Computed values

Task: estimate the PET-MAD-S 1.6 (machine-learned potential) result for Tl7InS4 (P3m1).
Answer: volume 30 Å³ per atom

Q: What does DFT-PBEsol give for Rb3Ag3Sb2 (R-3m)?
A: The static dielectric constant is 13.

Task: estimate the DFT-HSE06 result for hexagonal CsGe2KPd (#187) (-1% biaxial strain in the (10-10) plane) (remark: without LO-TO splitting).
Answer: highest zone-center phonon frequency 414 cm⁻¹

Q: What does OFR2 give for InGaS2 (Ima2)?
A: The mean electron effective mass is 0.25 electron masses.

Task: estimate the DFT-PBEsol result for trigonal F6GeLiNa (#149).
Answer: static dielectric constant 5

Task: estimate the r2SCAN+D3(BJ) result for triclinic Hf2SSeSnTe4 (#1) (remark: doubtful: it relaxed to a cell whose proportions differ from the given one's by over 8%).
Answer: formation energy -0.8 eV per atom

Task: estimate the DFT-HSE06 result for zinc-blende SiGe (F-43m) (-0.5% uniaxial strain along [110]).
Answer: computed smallest direct gap 2.610 eV

Task: estimate the DFT-r2SCAN result for CoB (Pnma).
Answer: volume 8 Å³ per atom
Experimentally, it has a volume of 7.86 Å³/atom (diffraction).

Task: estimate the r2SCAN+rVV10 result for hexagonal Co3Ge2Sn (#191).
Answer: formation energy -0.1 eV per atom

Task: estimate the rev-vdW-DF2 result for rhombohedral Ge2Sb2Se5 (#160).
Answer: formation energy -0.3 eV per atom

Q: What does DFT-r2SCAN give for HfZr2Pd (P4/mmm) (remark: doubtful)?
A: The mean Fermi velocity is 3.217 10⁵ m/s.

Task: estimate the DFT-r2SCAN result for orthorhombic NbW2 (#63) (+2.4% biaxial strain in the (100) plane).
Answer: lattice constant a 3.148 Å, lattice constant b 13.97 Å, lattice constant c 4.643 Å, density 14.98 g/cm³, mean distance to the nearest neighbour 2.760 Å and shortest distance from Nb to its first shell of neighbours 2.805 Å

Q: What does G0W0+BSE give for MgAl2O4 (Cmcm) (+1% uniaxial strain along [001])?
A: The refractive index at 589 nm with excitons is 1.768.
Experimentally, unstrained MgAl2O4 (spinel, Fd-3m) has a refractive index of 1.723 (at 589 nm).

Q: What does DFT-PBEsol give for tetragonal In3SbSe2 (#139) (+2.4% uniaxial strain along [110], other dimensions held)?
A: The density of states within about 0.2 eV of the Fermi level is 0.332 states/eV per atom, the energy relative to the unstrained cell is 4.284 meV/atom and the uniaxial stress, positive in tension is 2.139 GPa.

Q: What does DFT-PBEsol give for rhombohedral AgCu2Sn4 (#166)?
A: The formation energy is 0.0 eV per atom.

Q: What does optB88-vdW give for tetragonal AgCuGe2Sr (#119)?
A: The formation energy is -0.4 eV per atom.

Q: What does DFT-PBEsol give for trigonal ordered Ta0.5Nb0.5Mo2 (#164)?
A: The volume is 16 Å³ per atom.

Task: estimate the vdW-DF-cx result for In5Al3As8 (Cm) (remark: doubtful: it includes the strain energy of another functional's geometry).
Answer: formation energy -0.3 eV per atom

Q: What does r2SCAN+D3(BJ) give for monoclinic P2S (#11)?
A: The mean distance from the S site to its 2 nearest neighbours is 2.165 Å.

Q: What does MACE-MPA-0 (machine-learned potential) give for rhombohedral Ge2IrSr (#166)?
A: The shear modulus (Hill average) is 19.80 GPa, the Young's modulus (Hill average) is 54.92 GPa, the elastic constant C11 is 146.9 GPa, the elastic constant C12 is 85.82 GPa, the elastic constant C13 is 43.68 GPa and the elastic constant C33 is 109.5 GPa.

Q: What does BLYP give for orthorhombic InO4ScSr (#36) (remark: doubtful: it includes the strain energy of another functional's geometry)?
A: The energy of mixing from SrSc2O4 and SrIn2O4 in the Cmcm structure is 15.70 meV/atom.

Task: estimate the r2SCAN+D3(BJ) result for monoclinic HfS8SnTa2 (#10).
Answer: density of states within about 0.4 eV of the Fermi level 0.369 states/eV per atom

Task: estimate the DFT-HSE06 result for tetragonal MgRu2Sc3 (#123).
Answer: volume 19 Å³ per atom

Q: What does HSE06+D3(BJ) give for TaSe2 (P-6m2) (-1% biaxial strain in the (0001) plane)?
A: The density of states within about 0.4 eV of the Fermi level is 0.538 states/eV per atom, the energy relative to the unstrained cell is 3.073 meV/atom and the mean in-plane stress, positive in tension is -2.482 GPa.